DFT results

r²SCAN predicts that Cu$_2$Pt$_3$W (P4/mmm, #123) has a volume of 14.1 Å³ per atom.

PBEsol gives Na$_2$Cs$_4$PAs (P-6m2, #187) a volume of 37.9 Å³ per atom.

PBEsol gives MgCd3Te4 (P-4m2) (on the lattice of MgZn3Te4) (remark: without LO-TO splitting) a highest zone-center phonon frequency of 318 cm⁻¹.

LDA gives Cs2NaInI4 (P2/m) (+2% biaxial strain in the (001) plane) a volume of 43.6 Å³ per atom.

r²SCAN gives VZr$_3$C$_2$N$_2$ (R-3m, #166) (remark: not the ground state; doubtful) a volume of 11.7 Å³ per atom.

PBEsol predicts that Ag2Pt5Cu (I4/mmm) has a lowest optical phonon at the zone centre (negative if imaginary) of 60.16 cm⁻¹, a resistivity from phonons at 300 K (in the basal plane) of 6.769 μΩ cm, a resistivity from phonons at 300 K (along c) of 9.454 μΩ cm, an electron-phonon coupling constant λ of 0.207 and an electrons' mean free path at 300 K of 13.65 nm.

DD-PBE0 gives TaRb$_2$FrO$_4$ (I-42m, #121) (-1% equibiaxial strain in (001)) a calculated band gap of 6.60 eV.

GW (G₀W₀@HSE06) gives InSc$_6$N$_7$ (R-3, #148) a calculated smallest direct gap of 2.711 eV.

r²SCAN predicts that Sn$_2$CdPbTe$_4$ (P2/m, #10) (ε_[001] = -0.8%, uniaxial) has an energy relative to the unstrained cell of 0.310 meV/atom and a uniaxial stress, positive in tension of -0.388 GPa.

HSE06 predicts that Ga$_3$InP$_3$As (R3m, #160) has a calculated band gap of 1.60 eV.

PBEsol predicts that CuAgY (I4mm, #107) has a bulk modulus of 90 GPa.

HSE06 gives TaNaAs$_2$ (I-42d, #122) a formation energy of -0.17 eV per atom.

r²SCAN gives AgPbBr3 (Pm) (+2.4% biaxial strain in the (001) plane, other dimensions held) (remark: doubtful: two programs disagree under PBEsol) a longest distance from Br to its first shell of neighbours of 3.234 Å.

r²SCAN gives Al$_2$GaNP$_2$ (P3m1, #156) (+0.5% equibiaxial strain in (0001)) a calculated band gap of 0.58 eV.

PBEsol+SOC predicts that Cu$_3$YAs$_2$ (P-3m1, #164) has a density of states within about 0.2 eV of the Fermi level of 0.090 states/eV per atom.

optB88-vdW predicts that SnCuAgTi (F-43m, #216) (in the TiRhCuSn lattice) (remark: doubtful) has a net magnetic moment of 0.00 μB per atom.

GAM predicts that K2AgOBr (P4/mmm) (on the lattice of K2NaOBr) has a lowest optical phonon at the zone centre (negative if imaginary) of 50.96 cm⁻¹.

HSE06 gives baddeleyite-type TaNO (under biaxial strain of +1.6% in the (010) plane, other dimensions fixed) a calculated band gap of 3.13 eV. Experimentally, unstrained TaNO (P21/c) has a band gap of 2.5 eV.

PET-OMat-S+D3(BJ) (machine-learned potential) predicts that ZrO2 (P42/nmc) has a volume of 11.3 Å³ per atom. Experimentally, ZrO2 (P42/nmc) has a volume of 11.16 Å³/atom (diffraction).

r2SCAN+D4 predicts that InAl2N3 (I-4m2) has a calculated smallest direct gap of 2.262 eV.

AM05 gives CsTlZrF6 (P312) a mean electronic relative permittivity of 2.195, a long-wavelength refractive index (mean over directions) of 1.482 and a birefringence (extraordinary less ordinary index) of -0.092.

rVV10 predicts that TaSiP$_2$ (Amm2, #38) has a density of states within about 0.2 eV of the Fermi level of 0.399 states/eV per atom and a mean Fermi velocity of 4.140 10⁵ m/s.

PBEsol predicts that rock-salt zirconium(III) nitride (Fm-3m, #225) (ε_[111] = +1.5%, uniaxial) has a density of states within about 0.2 eV of the Fermi level of 0.327 states/eV per atom, a mean Fermi velocity of 10.13 10⁵ m/s, a Drude plasma energy (mean over directions) of 8.782 eV, a Drude plasma energy (in the basal plane) of 8.780 eV, a Drude plasma energy (along c) of 8.786 eV and a resistivity times mean free path, ρλ (mean over directions) of 6.711 10⁻¹⁶ Ω m². As measured, ZrN (Fm-3m) has a plasma energy of 7.35 eV (film, 295 K, Drude-Lorentz fit to published optical spectra).

PBEsol gives VTaZr$_2$N$_4$ (P3m1, #156) a resistivity at 300 K of 65.2 μΩ cm.